{"formula": "rhombohedral ZrInSeS", "sg": "R3m, rhombohedral", "xc": "PBEsol", "remark": "without LO-TO splitting", "highest-frequency Γ mode without LO–TO splitting [cm^-1]": 303}
{"formula": "rhombohedral Ge5SSe3Te", "sg": "R3m, rhombohedral", "xc": "PBEsol", "remark": "doubtful: it relaxed to a cell whose proportions differ from the given one's by over 8%; without LO-TO splitting", "highest-frequency Γ mode without LO–TO splitting [cm^-1]": 234}
{"formula": "tetragonal AgRuAu2", "sg": "I-4m2, tetragonal", "xc": "HSE06", "remark": "doubtful: the run may have ended in a false, metastable or unconverged electronic or spin state; without LO-TO splitting", "highest-frequency Γ mode without LO–TO splitting [cm^-1]": 148}
{"formula": "cubic K2HfTeO6", "sg": "Fm-3m, cubic", "xc": "PBEsol", "remark": "without LO-TO splitting", "highest-frequency Γ mode without LO–TO splitting [cm^-1]": 838}
{"formula": "LiGaSSe", "sg": "I212121", "case": "-1% biaxial strain in the (010) plane", "xc": "SevenNet-0 (machine-learned potential)", "remark": "without LO-TO splitting", "highest-frequency Γ mode without LO–TO splitting [cm^-1]": 302}
{"formula": "Ti8Mo2CoNi", "sg": "I4/mmm", "xc": "PET-OMat-S (machine-learned potential)", "remark": "without LO-TO splitting", "highest-frequency Γ mode without LO–TO splitting [cm^-1]": 256}
{"formula": "orthorhombic Ag4Al", "sg": "Immm, orthorhombic", "xc": "EAM (force field)", "remark": "without LO-TO splitting", "highest-frequency Γ mode without LO–TO splitting [cm^-1]": 236}
{"formula": "cubic MgTi2O4", "case": "+1% uniaxial strain along [001]", "xc": "PET-MAD-S 1.6 (machine-learned potential)", "remark": "without LO-TO splitting", "highest-frequency Γ mode without LO–TO splitting [cm^-1]": 613}
{"formula": "Ca2Pd3Ag", "sg": "R-3m", "xc": "MACE-MPA-0 (machine-learned potential)", "remark": "without LO-TO splitting", "highest-frequency Γ mode without LO–TO splitting [cm^-1]": 215}
{"formula": "trigonal HfPt2S4Se2", "sg": "P-3m1, trigonal", "xc": "BEEF-vdW", "remark": "doubtful: it relaxed to a cell whose proportions differ from the given one's by over 8%; without LO-TO splitting", "highest-frequency Γ mode without LO–TO splitting [cm^-1]": 317}
{"formula": "rhombohedral Zr2GaC", "sg": "R3m, rhombohedral", "xc": "PET-MAD-S 1.6 (machine-learned potential)", "remark": "without LO-TO splitting", "highest-frequency Γ mode without LO–TO splitting [cm^-1]": 553}
{"formula": "In2Ga3AsBi4", "sg": "R3m", "xc": "PBEsol", "remark": "without LO-TO splitting", "highest-frequency Γ mode without LO–TO splitting [cm^-1]": 225}
{"formula": "tetragonal Ba2SrAu", "sg": "P4/mmm, tetragonal", "xc": "PBEsol", "remark": "without LO-TO splitting", "highest-frequency Γ mode without LO–TO splitting [cm^-1]": 97}
{"formula": "rhombohedral Ga5N3As2", "sg": "R3m, rhombohedral", "case": "+2% biaxial strain in the (10-10) plane", "xc": "SOGGA", "remark": "without LO-TO splitting", "highest-frequency Γ mode without LO–TO splitting [cm^-1]": 604}
{"formula": "3R-TaS2", "sg": "R3m, rhombohedral", "case": "-2% biaxial strain in the (0001) plane", "xc": "rev-vdW-DF2", "remark": "without LO-TO splitting", "highest-frequency Γ mode without LO–TO splitting [cm^-1]": 405, "observed": "unstrained TaS2 (2H, P63/mmc): highest zone-centre phonon = 400 cm⁻¹ (Raman spectroscopy)"}
{"formula": "trigonal CaNi2AgZn2", "sg": "P-3m1, trigonal", "xc": "SevenNet-l3i5 (machine-learned potential)", "remark": "without LO-TO splitting", "highest-frequency Γ mode without LO–TO splitting [cm^-1]": 212}
{"formula": "monoclinic HgIn2Se2Te2", "sg": "C2, monoclinic", "xc": "LDA", "remark": "without LO-TO splitting", "highest-frequency Γ mode without LO–TO splitting [cm^-1]": 203}
{"formula": "tetragonal Na2MgSiTe4", "sg": "I-42m, tetragonal", "xc": "MACE-MPA-0 (machine-learned potential)", "remark": "without LO-TO splitting", "highest-frequency Γ mode without LO–TO splitting [cm^-1]": 318}
{"formula": "monoclinic ZnCd2C3N6", "sg": "C2/m, monoclinic", "case": "-1% biaxial strain in the (010) plane", "xc": "PBEsol", "remark": "without LO-TO splitting", "highest-frequency Γ mode without LO–TO splitting [cm^-1]": 2034}
{"formula": "cubic HfNb2O7", "sg": "Pa-3, cubic", "xc": "r2SCAN", "remark": "without LO-TO splitting", "highest-frequency Γ mode without LO–TO splitting [cm^-1]": 998}
{"formula": "orthorhombic VPd", "sg": "Pmma, orthorhombic", "xc": "HSE12", "remark": "without LO-TO splitting", "highest-frequency Γ mode without LO–TO splitting [cm^-1]": 229}
{"formula": "tetragonal HfCo3Al2", "sg": "P4/mmm, tetragonal", "xc": "SevenNet-0 (machine-learned potential)", "remark": "without LO-TO splitting", "highest-frequency Γ mode without LO–TO splitting [cm^-1]": 356}
{"formula": "cubic Re3Sn", "sg": "Pm-3n, cubic", "xc": "PET-OMAD-S (machine-learned potential)", "remark": "without LO-TO splitting", "highest-frequency Γ mode without LO–TO splitting [cm^-1]": 218}
{"formula": "rhombohedral Zn2TiGeO6", "sg": "R3, rhombohedral", "xc": "SevenNet-l3i5+D3(BJ) (machine-learned potential)", "remark": "without LO-TO splitting", "highest-frequency Γ mode without LO–TO splitting [cm^-1]": 733}